{"formula": "BaCu₃O₄ (barium copper oxide)", "sg": "Cmmm, no. 65", "xc": "PBEsol", "lowest optical phonon at the zone centre (negative if imaginary) [cm⁻¹]": 104.3}
{"formula": "AgHg₂InSe₄ (silver mercury indium selenide)", "sg": "I4̄2m, no. 121", "case": "-1% biaxial strain in the (001) plane", "xc": "PBEsol", "lowest optical phonon at the zone centre (negative if imaginary) [cm⁻¹]": 22.98}
{"formula": "intermetallic CaRhGa₃", "sg": "I4mm, no. 107", "xc": "PET-OMAD-S (machine-learned potential)", "lowest optical phonon at the zone centre (negative if imaginary) [cm⁻¹]": 84.78}
{"formula": "hexagonal Pt₂Si", "xc": "SG4", "lowest optical phonon at the zone centre (negative if imaginary) [cm⁻¹]": 49.36}
{"formula": "monoclinic AlNbO₄", "case": "-2% biaxial strain in the (001) plane", "xc": "PBEsol", "lowest optical phonon at the zone centre (negative if imaginary) [cm⁻¹]": 129.1, "mean electronic relative permittivity": 4.173, "long-wavelength refractive index (mean over directions)": 2.043}
{"formula": "Si", "sg": "Ia-3", "case": "+0.5% biaxial strain in the (110) plane", "xc": "r²SCAN", "remark": "metallic, and in good metals electrons carry most of the heat; the lattice part leaves out scattering by electrons, so may be too high", "lowest optical phonon at the zone centre (negative if imaginary) [cm⁻¹]": 174.6, "mean lattice thermal conductivity at 300 K [W/(m K)]": 36.43, "mean lattice thermal conductivity at 300 K with a single isotope of each element [W/(m K)]": 37.68, "observed": "unstrained Si (Ia-3): thermal conductivity 20 W/(m K) (polycrystal, 300 K, measured total)"}
{"formula": "L12 MnNi₃", "sg": "Pm3̄m, no. 221", "case": "+1.6% biaxial strain in the (001) plane, other dimensions held", "xc": "PBEsol", "lowest optical phonon at the zone centre (negative if imaginary) [cm⁻¹]": 206.8}
{"formula": "intermetallic LaCuZnAl₂", "sg": "I4̄m2, no. 119", "xc": "HSE06", "lowest optical phonon at the zone centre (negative if imaginary) [cm⁻¹]": 62.56}
{"formula": "Al4Pt2GaGe", "sg": "P-6m2", "xc": "SevenNet-l3i5 (machine-learned potential)", "lowest optical phonon at the zone centre (negative if imaginary) [cm⁻¹]": -96.35}
{"formula": "HfAsP", "sg": "P4/nmm, no. 129", "xc": "PBEsol", "lowest optical phonon at the zone centre (negative if imaginary) [cm⁻¹]": 61.56, "resistivity from phonons at 300 K (in the basal plane) [μΩ cm]": 25.35, "resistivity from phonons at 300 K (along c) [μΩ cm]": 118.5, "electron-phonon coupling constant λ": 0.631, "electrons' mean free path at 300 K [nm]": 4.473}
{"formula": "Y2AgSi", "sg": "Fm-3m", "xc": "WC", "lowest optical phonon at the zone centre (negative if imaginary) [cm⁻¹]": 99.67}
{"formula": "In2Ga5N4As3", "sg": "Cm", "xc": "PBEsol", "lowest optical phonon at the zone centre (negative if imaginary) [cm⁻¹]": 53.01}
{"formula": "Cu2Al2SeSTe2", "sg": "C2", "xc": "PBEsol", "lowest optical phonon at the zone centre (negative if imaginary) [cm⁻¹]": 57.03}
{"formula": "In3AuAs4", "sg": "I-42m", "xc": "PBEsol", "lowest optical phonon at the zone centre (negative if imaginary) [cm⁻¹]": 42.06}
{"formula": "RbCd₂BO₃Br₂", "sg": "R32, no. 155", "xc": "r²SCAN+D4", "lowest optical phonon at the zone centre (negative if imaginary) [cm⁻¹]": 19.85, "mean electronic relative permittivity": 2.549, "long-wavelength refractive index (mean over directions)": 1.597, "birefringence (extraordinary less ordinary index)": 0.037}
{"formula": "CoAsS", "sg": "Pmn2₁, no. 31", "case": "+3.6% shear strain between [010] and [001]", "xc": "PBEsol", "lowest optical phonon at the zone centre (negative if imaginary) [cm⁻¹]": 155.9}
{"formula": "SnGeSeTe", "sg": "P4mm", "xc": "PBEsol", "lowest optical phonon at the zone centre (negative if imaginary) [cm⁻¹]": 34.86}
{"formula": "intermetallic ScAu₄Al", "sg": "F4̄3m, no. 216", "xc": "WC", "lowest optical phonon at the zone centre (negative if imaginary) [cm⁻¹]": -74.07}
{"formula": "In₄N₂PSb", "sg": "P3m1, no. 156", "xc": "HSE06", "lowest optical phonon at the zone centre (negative if imaginary) [cm⁻¹]": 27.79}
{"formula": "intermetallic CoNi₈", "sg": "I4/mmm, no. 139", "xc": "EAM (force field)", "lowest optical phonon at the zone centre (negative if imaginary) [cm⁻¹]": 175.9}
{"formula": "MnAs2", "sg": "Pnnm", "xc": "PBEsol", "lowest optical phonon at the zone centre (negative if imaginary) [cm⁻¹]": 104.3}
{"formula": "GaBNAs", "sg": "P6̄m2, no. 187", "case": "at 0.5 GPa", "xc": "rev-vdW-DF2", "lowest optical phonon at the zone centre (negative if imaginary) [cm⁻¹]": 31.61}
{"formula": "BaSeBr", "sg": "Immm, no. 71", "xc": "PBEsol", "lowest optical phonon at the zone centre (negative if imaginary) [cm⁻¹]": 41.79, "mean electronic relative permittivity": 4.054, "long-wavelength refractive index (mean over directions)": 2.014}
{"formula": "CaPd₂AsP₃", "sg": "Imm2, no. 44", "case": "+2.4% biaxial strain in the (001) plane, other dimensions held", "xc": "PET-OMat-S (machine-learned potential)", "lowest optical phonon at the zone centre (negative if imaginary) [cm⁻¹]": 50.22}
{"formula": "Ga₂SiSe", "sg": "I4̄2d, no. 122", "xc": "PET-OMAD-S+D3(BJ) (machine-learned potential)", "lowest optical phonon at the zone centre (negative if imaginary) [cm⁻¹]": 70.31, "mean lattice thermal conductivity at 300 K [W/(m K)]": 11.61, "lattice thermal conductivity across the c axis at 300 K [W/(m K)]": 11.90, "lattice thermal conductivity along the c axis at 300 K [W/(m K)]": 11.04, "mean lattice thermal conductivity at 300 K with a single isotope of each element [W/(m K)]": 12.03}
{"formula": "AgAcPH", "sg": "P4/nmm, no. 129", "case": "+3.6% shear strain between [100] and [001]", "xc": "PBEsol", "lowest optical phonon at the zone centre (negative if imaginary) [cm⁻¹]": 73.68}
{"formula": "Cd₄BeSeTe₄", "sg": "I4̄m2, no. 119", "xc": "r²SCAN", "lowest optical phonon at the zone centre (negative if imaginary) [cm⁻¹]": 28.70}
{"formula": "TiRh5", "sg": "Cmmm", "case": "at 15 GPa", "xc": "r²SCAN", "lowest optical phonon at the zone centre (negative if imaginary) [cm⁻¹]": 153.6}
{"formula": "Ge₄C", "sg": "C2/m, no. 12", "xc": "GFN1-xTB (tight binding)", "lowest optical phonon at the zone centre (negative if imaginary) [cm⁻¹]": 52.23}
{"formula": "HfMn3CuZn", "sg": "R3m", "xc": "HSE06", "lowest optical phonon at the zone centre (negative if imaginary) [cm⁻¹]": 138.1}
{"formula": "HfTiSe₂Te₂", "sg": "P3m1, no. 156", "xc": "rev-vdW-DF2", "lowest optical phonon at the zone centre (negative if imaginary) [cm⁻¹]": 27.81}
{"formula": "Sc₃GeSe₂", "sg": "Immm, no. 71", "xc": "PET-OMAD-S (machine-learned potential)", "lowest optical phonon at the zone centre (negative if imaginary) [cm⁻¹]": 104.8}